At the HSE level, stannite Cu$_2$CdSnSe$_4$ [I-42m, tetragonal] shows a calculated E$_g$ of 0.63 eV. Experimentally, it has a band gap of 0.94 eV (stannite, 300 K, direct, average or recommended value).
At the SevenNet-0 (machine-learned potential) level, NaAu$_3$GeTe$_4$ [P-43m, cubic] shows a formation energy of -0.20 eV per atom.
According to r²SCAN, VMn$_2$GaO$_6$ [R3, rhombohedral] has a unit-cell edge length a of 5.062 Å, a lattice parameter c of 13.67 Å, a theoretical density of 5.364 g/cm3, a mean nearest-neighbour distance of 1.936 Å, a smallest first-neighbour distance of oxygen of 1.910 Å and a distance from oxygen to the furthest atom in its first coordination sphere of 2.126 Å.
At the DFT-LDA level, MgCd8 [I4/mmm] shows a D(E) averaged from about 0.2 eV below to about 0.2 eV above E$_F$ of 0.340 states/eV per atom.
According to rigid-ion Morse (force field), Ba6ZrO8 [Fm-3m] has a bulk modulus K of 58 GPa.
At the PET-MAD-S 1.6 (machine-learned potential) level, HfZn$_3$AlGa$_2$ [C2/c, monoclinic] shows a speed of sound (shear waves, polycrystal) of 2.571 km/s and a Debye temperature derived from elastic moduli of 326.0 K.
According to HSE, Ba$_2$UCdO$_6$ [Fm-3m, cubic] has a mean atomic volume of 16.1 Å³/atom.
At the PBEsol+DMFT level, CrCu$_3$ [Pm-3m, cubic] (lattice fixed to that of CrIr$_3$) shows a largest local d moment surviving at long times in the paramagnet of 4.362 Bohr magnetons and a largest instantaneous d-shell magnetic moment of 4.441 Bohr magnetons.
According to HSE, PuNTe [P4/nmm] (+3% biaxial strain in the (001) plane, other dimensions held) has a magnetic moment per atom of 1.13 μB per atom.
According to GGA-PBEsol, cubic perovskite BaMoO$_3$ has a formation energy of -2.56 eV per atom. As measured, it has a formation enthalpy of -1228 kJ/mol (cubic perovskite, powder, 298.15 K, oxygen bomb calorimetry).
At the HISS level, Mn2Al3Ga3 [P2/m] shows a calculated E$_g$ of 0.00 eV.
At the HSEsol level, NiAs-type VS [P63/mmc] (at 10 GPa) shows a calculated E$_g$ of 0.00 eV.
At the PBEsol+DMFT level, Mn5P3 [I4/mcm] shows a largest local d moment surviving at long times in the paramagnet of 2.426 Bohr magnetons and a largest instantaneous d-shell magnetic moment of 2.933 Bohr magnetons.
At the PBE0 level, ordered Zn$_{0.5}$Hg$_{0.5}$S$_{0.25}$Se$_{0.75}$ [R3m, rhombohedral] shows a calculated E$_g$ of 1.18 eV.
According to GLLB-SC, ordered Sn$_{0.25}$Ge$_{0.75}$O$_2$ [C2/m, monoclinic] (-1% [100] uniaxial strain) has a hole conductivity effective mass (directional harmonic mean) of 1.546 mₑ.
According to MGGAC, SiI$_4$ [I-43m, cubic] has a median optical transition energy of 8.622 eV.
According to r²SCAN+D3(BJ), C$_{22}$H$_{24}$Te$_4$ [P-1, triclinic] has a lowest optical phonon frequency at Γ (imaginary shown as negative) of 10.24 cm⁻¹.
At the GGA-PBEsol level, Co$_2$AgCu [Cm, monoclinic] shows a magnetic moment per atom of 0.77 μB per atom.
At the PET-MAD-S 1.6 (machine-learned potential) level, ordered Ga$_{0.5}$Al$_{0.5}$P [P3m1, trigonal] ((0001) biaxial strain, ε = +1%) shows a mean atomic volume of 20.8 Å³/atom.
At the r²SCAN level, Ag$_7$Zn$_3$ [C2/m, monoclinic] ((001) biaxial strain, ε$_∥$ = -3%, ε$_⊥$ = 0) shows a D(E) averaged from about 0.2 eV below to about 0.2 eV above E$_F$ of 0.226 states/eV per atom, a strain energy of 23.36 meV atom⁻¹ and an avg. in-plane stress (+ = tension) of -8.411 GPa.
At the MACE-MPA-0 (machine-learned potential) level, ZrCdAl$_2$ [P4/mmm, tetragonal] shows a lowest optical phonon frequency at Γ (imaginary shown as negative) of 121.1 cm⁻¹.
According to HSE, CdSr$_2$PtO$_5$ [Immm, orthorhombic] has a calculated E$_g$ of 1.11 eV.
According to SevenNet-l3i5 (machine-learned potential), CaTaNO₂ [No. 123] has a formation energy of -2.28 eV per atom.
According to r²SCAN+D3(BJ), ordered Ga$_{0.5}$Al$_{0.5}$Te$_{0.125}$Se$_{0.875}$ [P3m1, trigonal] ((0001) biaxial strain, ε = -1.5%) has a m$_e$* of 0.61 mₑ.
According to WC, LaCuAl$_4$Ge$_2$ [R-3m, rhombohedral] (remark: doubtful: it includes the strain energy of another functional's geometry) has a formation energy of -0.38 eV per atom.
According to r²SCAN, BaLa$_2$Ir [R-3m, rhombohedral] ((0001) biaxial strain, ε = +0.5%) has a mean atomic volume of 41.7 Å³/atom.
At the r²SCAN level, MgSn$_5$O$_6$ [P4mm, tetragonal] ((001) biaxial strain, ε = +2%) shows a m$_e$* of 0.37 mₑ.
At the rev-vdW-DF2 level, Sc$_2$STe$_2$ [R-3m, rhombohedral] ((0001) biaxial strain, ε = -0.8%) shows a mean atomic volume of 25.0 Å³/atom.
According to r²SCAN, Mg4Ta2Ni3Pd3 [P4/mmm] has a mean atomic volume of 14.8 Å³/atom.
At the r²SCAN+D3(BJ) level, InS [P6$_3$/mmc, hexagonal] (P = 4 GPa) shows a m$_e$* of 0.17 mₑ. In the lab, InS (orthorhombic, Pnnm) at ambient pressure shows an electron mass of 0.4 m_e.
According to SevenNet-l3i5 (machine-learned potential), Cd$_2$Sn$_3$O$_8$ [C2/m, monoclinic] has a lowest optical phonon frequency at Γ (imaginary shown as negative) of 84.42 cm⁻¹.
According to r²SCAN, Ag$_2$PtI$_3$Br [Amm2, orthorhombic] has a theoretical density of 6.636 g/cm3, a mean nearest-neighbour distance of 2.687 Å, a unit-cell edge length a of 4.085 Å, a cell parameter along the b axis of 12.36 Å, a lattice parameter c of 8.641 Å and a mean bond length between the Ag site and its 8 nearest neighbours of 3.335 Å.